Simulation summary

1. RbPuSnBr6 [P312, No. 149]: r2SCAN+U magnetic moment 0.56 μB/atom
2. VMnFeAl [F-43m, No. 216]: r2SCAN meta-GGA magnetic moment 1.02 μB/atom [expt.: saturation moment per atom = 0.21 μB (quaternary Heusler with Fe/Mn disorder, 3 K, isothermal magnetization)]